DFT (PBEsol) gives Al4ZrC4 (P-3m1) a density of states within about 0.4 eV of the Fermi energy of 0.119 states/eV per atom.
DFT (PBEsol) predicts that MnCuP (Pnma) (on the lattice of MnNiP) has a density of states within about 0.4 eV of the Fermi energy of 0.504 states/eV per atom, a spin polarisation near the Fermi level of -30.98 % and a largest local spin magnetic moment μ_spin of 1.093 μB.
Measurements on unstrained FeGe2 (I4/mcm) find an ordered moment of 1.2 μB (for Fe). PW91 gives iron digermanide (Fmmm) (+2% biaxial strain in the (110) plane) (remark: doubtful: the run may have ended in a false, metastable or unconverged electronic or spin state) a density of states within about 0.4 eV of the Fermi energy of 0.489 states/eV per atom and a largest local spin magnetic moment μ_spin of 1.349 μB.
DFT (PBEsol) predicts that KCo2Hg9 (P6/mmm) (remark: doubtful: it relaxed to a cell whose proportions differ from the given one's by over 8%) has a density of states within about 0.4 eV of the Fermi energy of 0.637 states/eV per atom, a spin polarisation near the Fermi level of -43.13 % and a largest local spin magnetic moment μ_spin of 1.040 μB.
DFT (PBEsol) gives Mn2CoNiP2 (Pmn21) (+4.5% biaxial strain in the (001) plane) a density of states within about 0.4 eV of the Fermi energy of 0.596 states/eV per atom, a spin polarisation near the Fermi level of -40.12 %, a largest local spin magnetic moment μ_spin of 2.543 μB, a strain energy per atom of 44.47 meV per atom and an average in-plane stress (tensile positive) of 13.93 GPa.
PBE+D3(BJ) gives WMo3Te8 (Pm) (-1.5% biaxial strain in the (001) plane) a density of states within about 0.4 eV of the Fermi energy of 0.343 states/eV per atom, a strain energy per atom of 5.539 meV per atom and an average in-plane stress (tensile positive) of -2.285 GPa.
DFT (PBE) gives LuMn6Sn4Ge2 (P6/mmm) a density of states within about 0.4 eV of the Fermi energy of 0.553 states/eV per atom, a spin polarisation near the Fermi level of -12.18 % and a largest local spin magnetic moment μ_spin of 2.140 μB.
optB86b-vdW predicts that filled skutterudite LaFe4P12 (remark: doubtful) has a density of states within about 0.4 eV of the Fermi energy of 0.305 states/eV per atom.
DFT (PBE) gives Sn2Ge7C3 (P3m1) a density of states within about 0.4 eV of the Fermi energy of 0.277 states/eV per atom.
r2SCAN meta-GGA gives Ti3Nb2VN6 (Amm2) (+1.5% biaxial strain in the (001) plane) a density of states within about 0.4 eV of the Fermi energy of 0.454 states/eV per atom, a strain energy per atom of 8.780 meV per atom and an average in-plane stress (tensile positive) of 9.498 GPa.
revPBE predicts that Ca2Ni6P5 (I4/mmm) (at 4 GPa) has a density of states within about 0.4 eV of the Fermi energy of 0.538 states/eV per atom.
PW91+SOC predicts that Ga3Al3N5As (Cm) has a density of states within about 0.4 eV of the Fermi energy of 0.046 states/eV per atom.
DFT (PBEsol) predicts that Zr4Nb3N7 (C2/m) has a density of states within about 0.4 eV of the Fermi energy of 0.363 states/eV per atom.
DFT (PBEsol) gives InNaO (P4/mmm) a density of states within about 0.4 eV of the Fermi energy of 0.228 states/eV per atom and a highest Gamma-point phonon wavenumber of the calculated cell of 323.1 cm^-1.
GFN1-xTB (tight binding) predicts that Ti3MoS8 (P-6m2) (remark: doubtful: it relaxed to a cell whose proportions differ from the given one's by over 8%) has a density of states within about 0.4 eV of the Fermi energy of 0.521 states/eV per atom.
r2SCAN meta-GGA predicts that Hf3ReS4Se4 (P3m1) (at 4 GPa) has a density of states within about 0.4 eV of the Fermi energy of 0.284 states/eV per atom and a largest local spin magnetic moment μ_spin of 0.001 μB.
r2SCAN meta-GGA predicts that MnPt2Co9 (P-3m1) has a density of states within about 0.4 eV of the Fermi energy of 0.804 states/eV per atom, a spin polarisation near the Fermi level of -63.06 % and a largest local spin magnetic moment μ_spin of 3.399 μB.
vdW-DF-C09 predicts that TaMo3S8 (Imm2) (+1% uniaxial strain along [010]) has a density of states within about 0.4 eV of the Fermi energy of 0.231 states/eV per atom.
RPBE predicts that Ta3VC4 (C2/m) (C2/m order) has a density of states within about 0.4 eV of the Fermi energy of 0.398 states/eV per atom.
DFT (PBE) predicts that SiSn3Se8 (Cmmm) (at 1 GPa) (remark: doubtful) has a density of states within about 0.4 eV of the Fermi energy of 0.462 states/eV per atom.
DFT (PBE) gives ScTa3Fe8 (P3m1) (no spin) (remark: doubtful) a density of states within about 0.4 eV of the Fermi energy of 1.469 states/eV per atom and an energy relative to the ferromagnetically initialized state of 53.40 meV per Fe atom.
DFT (PBE) gives HfZr7N8 (I4/mmm) (+2% uniaxial strain along [100], other dimensions held) a density of states within about 0.4 eV of the Fermi energy of 0.335 states/eV per atom, a strain energy per atom of 7.711 meV per atom and a σ (uniaxial, tension positive) of 9.890 GPa.
DFT-LDA predicts that SrHfMn2Ga10 (Pmmm) (-1.2% biaxial strain in the (001) plane) has a density of states within about 0.4 eV of the Fermi energy of 0.589 states/eV per atom, a strain energy per atom of 3.500 meV per atom and an average in-plane stress (tensile positive) of -2.883 GPa.
r2SCAN+D3(BJ) gives Ta2WMoS8 (Pmm2) (-3% biaxial strain in the (010) plane, other dimensions held) a density of states within about 0.4 eV of the Fermi energy of 0.401 states/eV per atom, a strain energy per atom of 32.22 meV per atom and an average in-plane stress (tensile positive) of -9.358 GPa.